aluminium antimonide (space group #119), Sn_Al center, 25% Sn doping, -1.5% biaxial strain in the (001) plane; LDA; a-axis lattice constant: 4.269 Å; mean dopant–neighbour distance over the 4 closest atoms: 2.855 Å; change in cell volume per atom: 4.636 %
CaPd2P2 (space group #139), neutral V_Pd center, 25-atom simulation cell; vdW-DF-cx; average DOS within approximately ±0.4 eV of the Fermi level: 0.381 states/eV per atom
HfMoN2 (space group #187); GGA-PBEsol; a-axis lattice constant: 2.976 Å; unit cell dimension c: 5.498 Å
zinc monosulfide(001) (space group #136), slab thickness = 3.8 Å; PBE+D3(BJ); theoretical minimum vertical band gap: 3.348 eV [expt.: bulk ZnS (F-43m): band gap = 3.7 eV (295 K, optical transmission)]
InAlPAs (space group #8); GGA-PBEsol; a-axis lattice constant: 7.083 Å; lattice parameter b: 4.090 Å; unit cell dimension c: 7.062 Å; mass per unit volume: 4.266 g/cc; average nearest-neighbor distance: 2.431 Å; average distance d_avg from In to the 4 nearest atoms: 2.552 Å
AlN (space group F-43m); LDA; theoretical minimum vertical band gap: 4.041 eV [expt.: AlN (F-43m): smallest direct gap = 5.93 eV (film, spectroscopic ellipsometry)]
dibismuth triselenide, Sb_Se center (3-fold site) in a sheet, 8.33% Sb-doped; WC (remark: doubtful: the moment doesn't fit the electron count, so bands are partly filled on this k-mesh); net magnetic moment of the simulation cell (spin only): 0.648 μB; largest atomic spin magnetic moment: 0.198 μB
wolframite-type zinc tungsten oxide; r²SCAN; minimum nearest-neighbour distance: 1.800 Å
quartz (silicon(IV) oxide) (space group #152), (0001) face, slab thickness = 9.1 Å; HSE06@PBE; ionization potential (IP): 9.76 eV [expt.: SiO2 (amorphous): ionisation energy = 9.4 eV]
hP12-tungsten diboride (space group #194); r²SCAN; average DOS within approximately ±0.4 eV of the Fermi level: 0.258 states/eV per atom
ScCu2InO4 (space group #164), with -1% equibiaxial strain applied parallel to (0001); HSE03; theoretical max. energy gap near EF: 1.951 eV; theoretical energy separation between the highest filled and lowest empty states: 1.951 eV
rock-salt strontium monoxide(001), slab thickness = 15.4 Å; GGA-PBEsol; electron affinity (EA): 1.05 eV [expt.: SrO (Fm-3m): electron affinity = 1 eV]